Calculated properties

[MACE-MPA-0 (machine-learned potential)] AgSn3 (space group P-6m2): bulk modulus = 50 GPa
[PET-OMAD-S+D3(BJ) (machine-learned potential)] tantalum nickel sulfide (space group Cmcm, No. 63), (010) plane strained biaxially by -0.5%: energy relative to the unstrained cell = 0.409 meV/atom, mean in-plane stress, positive in tension = -0.773 GPa
[r²SCAN] GeSn₂N₄ (space group Pm, No. 6): mean electron mass = 0.16 electron masses
[PBEsol] Cu₂NiBi (space group Fm-3m, No. 225): density = 10.99 g/cm³, mean distance to the nearest neighbour = 2.685 Å, lattice constant a = 6.201 Å, mean distance from the Bi site to its 8 nearest neighbours = 2.685 Å
[PBE] bcc elemental tin, under 0.5 GPa pressure: volume = 27.3 Å³ per atom [expt.: Sn (I41/amd) at ambient pressure: volume 27.05 Å³/atom (diffraction)]
[rev-vdW-DF2] CdSnS₂ (space group P4mm, No. 99), under 1 GPa pressure: lattice constant a = 5.000 Å, lattice constant c = 3.744 Å, density = 5.239 g/cm³, mean distance to the nearest neighbour = 2.642 Å, shortest distance from Cd to its first shell of neighbours = 2.587 Å, longest distance from Cd to its first shell of neighbours = 2.587 Å
[GFN1-xTB (tight binding)] SnSi4 (space group Cm), +1.2% biaxial strain in the (001) plane: volume = 24.1 Å³ per atom
[PET-OMat-S (machine-learned potential)] TbCoAgB₂ (space group I-4m2, No. 119): elastic constant C44 = 82.87 GPa, Poisson's ratio (Hill average) = 0.286, longitudinal speed of sound in a polycrystal = 5.272 km/s, transverse speed of sound in a polycrystal = 2.885 km/s, elastic Debye temperature = 408.6 K
[PBE] Sc₃AlN₄ (space group Pmmm, No. 47): theoretical smallest direct gap = 0.316 eV
[HSE06@PBE] AgTaO3 (space group R3c): theoretical band gap = 3.88 eV
[r2SCAN+rVV10] HfRuMoN₃ (space group I4mm, No. 107), under 16 GPa pressure: theoretical band gap = 0.00 eV
[PBE] Mg₇MnAs₄ (space group P-42m, No. 111), under 1 GPa pressure: volume = 22.6 Å³ per atom